- LiAgO (space group I4/mmm, tetragonal), initial structure: I4/mmm: SevenNet-0 (machine-learned potential) volume per atom 13.9 A^3/atom
- LaNi2As2 (space group I4/mmm): DFT-PBE volume per atom 17.8 A^3/atom
- FeCoPtNi (space group Pmmm), -0.5% uniaxial strain along [010]: DFT-PBEsol volume per atom 11.9 A^3/atom
- ordered In0.5Al0.5Sb (space group P-4m2, tetragonal): DFT (LDA) second-order elastic constant C33 72.29 GPa, second-order elastic constant C44 33.09 GPa, isotropic Poisson ratio (VRH) 0.286, Vickers hardness (empirical model) 3.864 GPa, polycrystalline P-wave velocity 4.073 km s⁻¹, polycrystalline transverse sound velocity 2.231 km s⁻¹
- Sr2TiNbO6 (space group P4/mmm, tetragonal), biaxial ε∥ = +3%, (001) plane: revTPSS density of states within about 0.2 eV of the Fermi energy 0.229 states/eV per atom
- Y3ScRh4 (space group Im-3m): DFT-PBE (remark: without LO-TO splitting) ω_max(Γ) 199 cm-1
- CaTiO3 (space group Amm2): WC (remark: doubtful: it includes the strain energy of another functional's geometry) relative energy vs. the P4mm polymorph 4.69 meV atom⁻¹
- NbSiC2 (space group P3m1, trigonal): DFT-PBE volume per atom 12.4 A^3/atom
- ordered WSe1.5Te0.5, sheet: PBE0@PBE (remark: doubtful) electron affinity 3.20 eV
- Ba2RuNbO6 (space group P4/mmm, tetragonal): MACE-MPA-0 (machine-learned potential) enthalpy of formation -2.45 eV atom⁻¹
- β-Si3N4 (space group P6_3/m, hexagonal), initialized in the P63 phase: RPBE+D3 average electronic part of the relative permittivity 4.225; vs lab value: electronic permittivity 4
- scheelite SrWO4, biaxial ε∥ = -1.5%, (001) plane: DFT-r2SCAN me* 3.21 m0
- ordered GaP0.25As0.75 (space group I-42m, tetragonal): DFT-PBE hole conductivity effective mass (directional harmonic mean) 0.080 m0
- RbLaAu4O8 (space group I-4, tetragonal), biaxial ε∥ = -3.6%, (001) plane: DFT-PBEsol calculated min. direct gap 1.505 eV
- ordered ZnS0.5Se0.5 (space group P-4m2, tetragonal), ε_biax = +2% in the (001) plane, all other strains zero: WC calculated min. direct gap 1.202 eV
- TiSiC2 (space group P3m1): WC calculated min. direct gap 1.018 eV